| Compound | Space group | Functional | Volume [Å³/atom] | experimental value |
|---|---|---|---|---|
| Al$_{3}$As$_{3}$N$_{8}$ | Pm | SevenNet-l3i5 (machine-learned potential) | 12.1 | - |
| rock-salt InSb | Fm$\bar{3}$m | DFT (LDA) | 27.0 | InSb (F-43m): volume 33.98 Å³/atom (diffraction) |